Calculated properties

PBEsol gives In3P2As [Imm2] a lattice constant a of 4.207 Å, a lattice constant b of 12.62 Å, a lattice constant c of 5.941 Å, a density of 5.070 g/cm³ and a mean distance to the nearest neighbour of 2.558 Å.
PBEsol predicts that CrB-type CaSi (at a pressure of 4 GPa) has a lattice constant a of 4.374 Å, a lattice constant b of 10.43 Å, a lattice constant c of 3.801 Å, a density of 2.610 g/cm³, a mean distance to the nearest neighbour of 2.693 Å and a shortest distance from Si to its first shell of neighbours of 2.396 Å. Experiment gives CaSi (Cmcm) a = 4.59, b = 10.795, c = 3.91 Å (diffraction, on the paper's own axes). Experiment gives CaSi (orthorhombic, Cmcm) at ambient pressure a density of 2.39 g/cm³ (298 K).
r2SCAN predicts that C1 Pb1 Y3 [Pm$\bar{3}$m, #221] has a lattice constant a of 4.908 Å, a density of 6.825 g/cm³ and a mean distance to the nearest neighbour of 2.657 Å.
PBEsol predicts that ordered Ta$_{0.6}$Nb$_{0.4}$C [C2/m, #12] has a lattice constant a of 10.43 Å, a lattice constant b of 3.141 Å, a lattice constant c of 7.702 Å, a density of 11.93 g/cm³, a mean distance to the nearest neighbour of 2.214 Å and a β of the conventional cell of 119.5 °.